compound, space group, method, average volume per atom [Å3/atom], expt.
NiSe, R-3m, r2SCAN+rVV10, 18, NiSe (P63/mmc): volume = 15.51 Å³/atom (diffraction)
Nb3AuC2, P63/mmc, r2SCAN, 14, -